1. NaBa4CuO4(CO3)2 (space group I-42m): HSE calculated least direct gap 3.54 eV, calculated band gap with spin-orbit coupling 2.86 eV, density 5.18 g/cm³, energy above competing phases -30 meV/atom
2. InTaO4 (space group Cmcm): HSE calculated band gap 4.7 eV
3. ZrMnGe (space group P-62m): r²SCAN density 7.05 g/cm³, energy above competing phases -105 meV/atom, cohesive energy 4.98 eV/atom, states at Fermi level 0.34 per eV per atom
4. Mg2CdTeO6 (space group R3): HSE calculated least direct gap 3.95 eV
5. TcGaGe (space group I4/mmm): r²SCAN net magnetic moment 0.0 μB per atom
6. CdIn4P4S (space group R3m), (11-20) surface: r²SCAN surface energy 0.7 J/m²
7. Bi24SnGeO40 (space group P23): HSEsol calculated band gap 3.5 eV
8. (331)-oriented NiCd surface (space group Fd-3m): r²SCAN surface energy 1.2 J/m²
9. pseudowollastonite-type strontium metasilicate: r2SCAN, of the electrons alone, at long wavelengths birefringence 0.036, refractive index 1.623 [experiment: refractive index = 1.637 (at 589 nm, along c)]
10. pyrophanite (manganese titanate): r2SCAN0 net magnetic moment 0.0 μB per atom
11. Bi3Ga5O12 (space group Ia-3d), Na interstitial (Na_i): the study of a defect (r2SCAN, against HSE06's band edges, with one trapped carrier's self-interaction removed) defect's formation energy in mid-gap, under the growth that favours it 2.84 eV, interstitial's formation energy in mid-gap, from its element 0.96 eV
12. BaAg4As2 (space group R-3m): r²SCAN formation energy -0.4 eV per atom
13. La6Rh3Au (space group Amm2), (001) surface: r²SCAN surface energy 0.7 J/m²
14. Na2GeSe3 (space group P21/c): HSE calculated band gap 2.6 eV [experiment: band gap = 2.6 eV (absorption edge in optical transmission)]
15. Cu20CrO12(AsO4)7 (space group P1): r2SCAN+U volume 12 Å³ per atom
16. BGGS (space group P1): the study of doping limits (r2SCAN, against HSE06's band edges) p-type doping limit above the valence-band top 1.47 eV, n-type doping limit below the conduction-band bottom 1.614 eV